rhombohedral ordered HfS₁.₇₅Se₀.₂₅ (space group R3m) | PBE | single-crystal elastic constant C33 91.80 GPa | single-crystal elastic constant C44 26.63 GPa | VRH Poisson's ratio 0.221 | polycrystalline longitudinal sound velocity 3.678 km s⁻¹ | polycrystalline shear wave velocity 2.200 km s⁻¹ | θD^el 252.1 K
SnSi5N8 (space group R-3m) | PBEsol | single-crystal elastic constant C33 615.2 GPa | single-crystal elastic constant C44 196.7 GPa | VRH Poisson's ratio 0.193 | empirically predicted hardness HV 31.91 GPa | polycrystalline longitudinal sound velocity 10.71 km s⁻¹ | polycrystalline shear wave velocity 6.609 km s⁻¹
tetragonal O6 Te1 W1 (space group P4mm) | PBE | single-crystal elastic constant C33 352.8 GPa | single-crystal elastic constant C44 68.66 GPa | VRH Poisson's ratio 0.240 | polycrystalline longitudinal sound velocity 7.364 km s⁻¹ | polycrystalline shear wave velocity 4.309 km s⁻¹ | θD^el 590.6 K
rhombohedral Se2 W1 (space group R3m), lattice parameters set to WS₂ values | rev-vdW-DF2 | single-crystal elastic constant C33 152.7 GPa | single-crystal elastic constant C44 48.63 GPa
tetragonal perovskite PbTiO₃ | PBE | single-crystal elastic constant C33 45.29 GPa | single-crystal elastic constant C44 34.12 GPa | VRH Poisson's ratio 0.251 | polycrystalline longitudinal sound velocity 4.010 km s⁻¹ | polycrystalline shear wave velocity 2.314 km s⁻¹ | θD^el 316.9 K; vs expt.: C33 66 GPa (tetragonal), C44 71 GPa (single crystal, Brillouin scattering), Poisson's ratio 0.2 (tetragonal perovskite), Debye temperature 337 K (polycrystal, calorimetric, specific heat)
tetragonal Cd2 Te3 Zn1 (space group I4̄m2) | vdW-DF2 | single-crystal elastic constant C33 37.20 GPa | single-crystal elastic constant C44 9.73 GPa | VRH Poisson's ratio 0.365 | polycrystalline longitudinal sound velocity 2.887 km s⁻¹ | polycrystalline shear wave velocity 1.332 km s⁻¹ | θD^el 133.8 K
Li2PbNP (space group P4/mmm) | PBE | single-crystal elastic constant C33 131.7 GPa | single-crystal elastic constant C44 23.55 GPa
NbMoS4 (space group P-6m2) | rVV10 | single-crystal elastic constant C33 60.22 GPa | single-crystal elastic constant C44 9.03 GPa
CdZnAsI (space group P3m1) | PBE+D3(BJ) | single-crystal elastic constant C33 45.13 GPa | single-crystal elastic constant C44 4.55 GPa | VRH Poisson's ratio 0.328
hexagonal N1 Ta1 (space group P6₃/mmc) | r2SCAN | single-crystal elastic constant C33 688.8 GPa | single-crystal elastic constant C44 232.0 GPa | VRH Poisson's ratio 0.231 | polycrystalline longitudinal sound velocity 6.635 km s⁻¹ | polycrystalline shear wave velocity 3.923 km s⁻¹ | θD^el 589.0 K
ScInN2 (space group P4/mmm) | LDA | single-crystal elastic constant C33 335.4 GPa | single-crystal elastic constant C44 133.0 GPa | VRH Poisson's ratio 0.247 | polycrystalline longitudinal sound velocity 7.517 km s⁻¹ | polycrystalline shear wave velocity 4.359 km s⁻¹ | θD^el 634.5 K
beta-Mg₃As₂ | PBEsol | single-crystal elastic constant C33 94.93 GPa | single-crystal elastic constant C44 31.48 GPa | VRH Poisson's ratio 0.286 | polycrystalline longitudinal sound velocity 5.311 km s⁻¹ | polycrystalline shear wave velocity 2.909 km s⁻¹ | θD^el 347.8 K
ZnCl2 (space group I-42d) | PBE | single-crystal elastic constant C33 17.31 GPa | single-crystal elastic constant C44 8.03 GPa | polycrystalline longitudinal sound velocity 2.305 km s⁻¹ | polycrystalline shear wave velocity 1.384 km s⁻¹ | θD^el 148.9 K
GaTaC2 (space group P63mc) | PBEsol | single-crystal elastic constant C33 279.6 GPa | single-crystal elastic constant C44 40.30 GPa | VRH Poisson's ratio 0.330 | polycrystalline longitudinal sound velocity 5.375 km s⁻¹ | polycrystalline shear wave velocity 2.708 km s⁻¹ | θD^el 380.7 K
wurtzite GaAs (space group P63mc) | PBE+D3 | single-crystal elastic constant C33 150.6 GPa | single-crystal elastic constant C44 32.25 GPa | VRH Poisson's ratio 0.250 | empirically predicted hardness HV 6.055 GPa | polycrystalline longitudinal sound velocity 4.852 km s⁻¹ | polycrystalline shear wave velocity 2.801 km s⁻¹; vs expt.: GaAs (F-43m): longitudinal speed of sound 5.24 km/s, transverse speed of sound 3.35 km/s (300 K); GaAs (phase not stated): Knoop hardness 750 kgf/mm², or 7.35 GPa (single crystal, 25 g indentation load); GaAs (sphalerite, F-43m): Poisson's ratio 0.29
2H-Ag | r2SCAN | single-crystal elastic constant C33 162.4 GPa | single-crystal elastic constant C44 23.16 GPa | VRH Poisson's ratio 0.367 | polycrystalline longitudinal sound velocity 3.744 km s⁻¹ | polycrystalline shear wave velocity 1.715 km s⁻¹ | θD^el 222.2 K; vs expt.: Ag (Fm-3m): longitudinal speed of sound 3600 m/s (typical value), transverse speed of sound 1.6 km/s (0.99 fine), Debye temperature 216 K (from elastic constants, from measured elastic constants); Ag (phase not stated): Poisson's ratio 0.37 (drawn, annealed)